When AgAuGa4 intermetallic (P4/mmm, #123) is calculated with r²SCAN, the calculated fundamental gap including spin–orbit effects is 0.00 eV.

When PrAuSn intermetallic (P6_3/mmc, #194) is calculated with r²SCAN (remark: 4f levels left out), the calculated fundamental gap including spin–orbit effects is 0.00 eV.

When BaPdAuSn2 intermetallic (P4/nmm, #129) is calculated with r²SCAN, the calculated fundamental gap including spin–orbit effects is 0.00 eV.

We ran HSE06 on Sr2Ir3AuSb4 (strontium iridium gold antimonide) (P-4m2, #115) and found that its calculated fundamental gap including spin–orbit effects is 0.00 eV.

We ran r²SCAN on NiPt4Ga intermetallic (Cmmm, #65) and found that its calculated fundamental gap including spin–orbit effects is 0.00 eV.

When InTaS2 (indium tantalum sulfide) (P-6m2, #187) is calculated with HSE06, the calculated fundamental gap including spin–orbit effects is 0.00 eV.

When yttrium bismuthide (YBi) (P6_3/mmc, #194) is calculated with HSE06, the calculated fundamental gap including spin–orbit effects is 0.00 eV. When YBi (Fm-3m) is measured, the band gap is 0 eV (metallic, no gap).

When PdPtSb4 (P21/c) is calculated with HSE06, the calculated fundamental gap including spin–orbit effects is 0.00 eV.

When BaPd2AuP (barium palladium gold phosphide) (P4/nmm, #129) is calculated with r²SCAN, the calculated fundamental gap including spin–orbit effects is 0.00 eV.

We ran r²SCAN on LiTa4O8 (lithium tantalum oxide) (Cm, #8) and found that its calculated fundamental gap including spin–orbit effects is 0.00 eV.

When Hf2PtGe2 (hafnium platinum germanide) (C2/m, #12) is calculated with r²SCAN, the calculated fundamental gap including spin–orbit effects is 0.00 eV.

When Rh2IrZn8 intermetallic (Immm, #71) is calculated with r²SCAN, the calculated fundamental gap including spin–orbit effects is 0.00 eV.

When Bi2Sn2Te5 (bismuth tin telluride) (P-3m1, #164) is calculated with HSE06, the calculated fundamental gap including spin–orbit effects is 0.00 eV.

We ran HSE06 on SSbY (P4/nmm, #129) and found that its calculated fundamental gap including spin–orbit effects is 0.00 eV.

We ran HSE06 on Sr2Pd4Bi3Sb (strontium palladium bismuth antimonide) (P-4m2, #115) and found that its calculated fundamental gap including spin–orbit effects is 0.00 eV.

When Ba3Au4As4 (C2/m) is calculated with HSE06, the calculated fundamental gap including spin–orbit effects is 0.00 eV.

We ran r²SCAN+rVV10 on NNiTe (P2_1/c, #14) and found that its calculated fundamental gap including spin–orbit effects is 0.00 eV.

We ran r²SCAN on Pt3AgGa2 (P4/mmm) and found that its calculated fundamental gap including spin–orbit effects is 0.00 eV.

We ran r²SCAN on PtZn2Al6 intermetallic (Immm, #71) and found that its calculated fundamental gap including spin–orbit effects is 0.00 eV.

We ran r²SCAN on Pd8BBi2 (C2/m) and found that its calculated fundamental gap including spin–orbit effects is 0.00 eV.

We ran r²SCAN on HfPd12Au6 intermetallic (R-3, #148) and found that its calculated fundamental gap including spin–orbit effects is 0.00 eV.

When Hf4Ni3Rh intermetallic (Pmm2, #25) is calculated with r²SCAN, the calculated fundamental gap including spin–orbit effects is 0.00 eV.

We ran r²SCAN on SrPt2Sb2 (I4/mmm) and found that its calculated fundamental gap including spin–orbit effects is 0.00 eV. In the lab, SrPt2Sb2 (phase not stated) shows a band gap of 0 eV (a metal, no gap).

We ran HSE06 on CaMo6Te8 (calcium molybdenum telluride) (R-3, #148) and found that its calculated fundamental gap including spin–orbit effects is 0.00 eV.